Calculated properties

| formula | space group | case | functional | remark | result | experiment |
|---|---|---|---|---|---|---|
| Ga2AlNP2 | I-4m2 | - | DFT-PBEsol | doubtful | ε<sub>s</sub> 14.4 | - |
| Lu<sub>2</sub>HfIr<sub>3</sub>Co<sub>3</sub>In<sub>3</sub> | Imm2 | - | PET-OMat-S (machine-learned potential) | not the ground state | K<sub>0</sub> 144 GPa | - |
| Ti2RhPtIn2 | P-6m2 | - | DFT (LDA) | - | formation energy -0.57 eV per atom | - |
| BaLa<sub>3</sub>Pd | Pm-3m | - | PET-OMAD-S (machine-learned potential) | - | K<sub>0</sub> 39 GPa | - |
| L10 NiFe | P4/mmm | +3% uniaxial strain along [100] | DFT (LDA) | - | volume per atom 10.5 Å^3/atom | unstrained NiFe (P4/mmm): volume 11.49 Å³/atom (diffraction) |
| normal spinel MgAl<sub>2</sub>O<sub>4</sub> | - | +0.8% uniaxial strain along [110] | DFT-PBEsol | without LO-TO splitting | highest phonon wavenumber at q = 0 (without LO–TO splitting) 743 cm-1 | unstrained MgAl2O4 (cubic spinel, Fd-3m): highest zone-centre phonon 768 cm⁻¹ (single crystal, confocal Raman) |
| NiAu<sub>3</sub> | C2/m | - | DFT-r2SCAN | - | near-Fermi-level density of states (DOS, window half-width ≈ 0.4 eV) 0.831 states/eV per atom; highest Γ-point phonon frequency of the simulation cell 238.0 cm-1 | - |
| Ga4N2PAs | I-42m | - | DFT-HSE06 | - | wavenumber of the lowest-lying optical phonon at the Brillouin zone centre (negative if imaginary) 120.7 cm-1 | - |
| Bi<sub>2</sub>Sb<sub>2</sub>S<sub>2</sub>TeSe<sub>3</sub> | Cm | - | r²SCAN+D3(BJ) | - | formation energy -0.35 eV per atom | - |
| HgTl<sub>2</sub>SnI<sub>4</sub> | C2/m | - | DFT-r2SCAN | - | volume per atom 39.8 Å^3/atom | - |
| SrScAu2Ga2 | P-3m1 | on the lattice of SrYAu2Ga2 | LDA+U | - | near-Fermi-level density of states (DOS, window half-width ≈ 0.2 eV) 0.479 states/eV per atom | - |
| CsYLuF<sub>7</sub> | Amm2 | - | AK13 | - | ε<sub>∞</sub> (isotropic average) 2.107; long-wavelength refractive index n<sub>∞</sub> averaged over polarisation directions 1.451 | - |
| SrGa<sub>4</sub>O<sub>7</sub> | C2/c | +0.75% uniaxial strain along [010] | DFT-PBEsol | - | ε<sub>s</sub> 11.4 | - |
| La4N2S3 | C2/c | +1.5% uniaxial strain along [010] | DD-PBE0 | - | theoretical electronic band gap 2.74 eV | - |
| Sc3AlN4 | I4/mmm | -0.5% biaxial strain in the (001) plane | DFT-HSE06 | - | volume per atom 10.6 Å^3/atom | - |
| BeZn<sub>2</sub>Se<sub>2</sub>Te | P3m1 | - | HSE12s | - | theoretical E<sub>g</sub>^dir 2.455 eV | - |
| Rh<sub>3</sub>Sb | I4/mmm | - | vdW-DF-cx | - | volume per atom 15.0 Å^3/atom | - |
| Sc<sub>2</sub>IrCu | Fm-3m | - | DFT-r2SCAN | without LO-TO splitting | highest phonon wavenumber at q = 0 (without LO–TO splitting) 269 cm-1 | - |
| LaYIr<sub>4</sub> | F-43m | - | SevenNet-0 (machine-learned potential) | - | wavenumber of the lowest-lying optical phonon at the Brillouin zone centre (negative if imaginary) 40.99 cm-1 | - |
| Mg<sub>2</sub>Pb<sub>3</sub> | R-3m | +3.6% shear strain between [0001] and [11-20] | DFT-PBEsol | doubtful | near-Fermi-level density of states (DOS, window half-width ≈ 0.2 eV) 0.490 states/eV per atom | - |
| InAl3As3P | P3m1 | - | DFT-PBEsol | - | theoretical electronic band gap 0.99 eV | - |
| hexagonal delafossite ScCuO<sub>2</sub> | - | - | sX-LDA | - | theoretical E<sub>g</sub>^dir 4.270 eV | ScCuO2 (3-layer polytype, R-3m): optical gap 3.88 eV (powder, UV-vis absorption spectra) |
| NbCuRhAl | P4mm | - | PET-MAD-S 1.6 (machine-learned potential) | - | elastic modulus C<sub>44</sub> 97.27 GPa; Poisson's ratio (Voigt–Reuss–Hill average) 0.303; speed of sound (longitudinal, polycrystalline) 5.669 km/s; transverse acoustic velocity v<sub>T</sub> in polycrystalline form 3.013 km/s; elastic Debye temperature θ<sub>D</sub> 413.4 K | - |
| Fe<sub>6</sub>AlGaGe<sub>4</sub> | Immm | - | DFT (LDA) | doubtful: it includes the strain energy of another functional's geometry | formation energy -0.24 eV per atom | - |
| Sb<sub>3</sub>Al<sub>2</sub>N<sub>5</sub> | I-4m2 | on the lattice of In3Al2N5 | AM05 | - | theoretical electronic band gap 0.00 eV | - |
| V<sub>2</sub>ZnN | P6<sub>3</sub>/mmc | - | HSE12s | - | theoretical electronic band gap 0.00 eV | - |
| Si<sub>5</sub>C | Imm2 | - | DFT (LDA) | - | near-Fermi-level density of states (DOS, window half-width ≈ 0.4 eV) 0.085 states/eV per atom | - |
| RbNaBe2P2 | P4mm | - | DFT-PBEsol | doubtful | ε<sub>s</sub> 12.0 | - |
| Sb4S5 | P21 | at 3 GPa | rVV10 | - | volume per atom 25.8 Å^3/atom | - |
| SiTe2F5 | C2/m | - | DFT-r2SCAN | doubtful: it includes the strain energy of another functional's geometry | formation energy -2.38 eV per atom | - |
| HfRu2Si2 | I4/mmm | - | DFT-HSE06 | without LO-TO splitting | highest phonon wavenumber at q = 0 (without LO–TO splitting) 520 cm-1 | - |
| LaAu<sub>2</sub>Cu<sub>2</sub> | I4/mmm | - | DFT-PBEsol | - | near-Fermi-level density of states (DOS, window half-width ≈ 0.2 eV) 0.428 states/eV per atom; G<sub>VRH</sub> 11.58 GPa; modulus of elasticity (Hill average) 33.54 GPa; elastic modulus C<sub>11</sub> 119.9 GPa; elastic modulus C<sub>12</sub> 89.21 GPa; elastic modulus C<sub>13</sub> 105.5 GPa | - |